Computed values

hexagonal La2O2S in P-3m1, trigonal / HSEsol / cell volume per atom 19 Å³/atom; vs lab value: volume = 19.70 Å³/atom (diffraction)
Pd2ZrGa in Fm-3m / BEEF-vdW / cell volume per atom 17 Å³/atom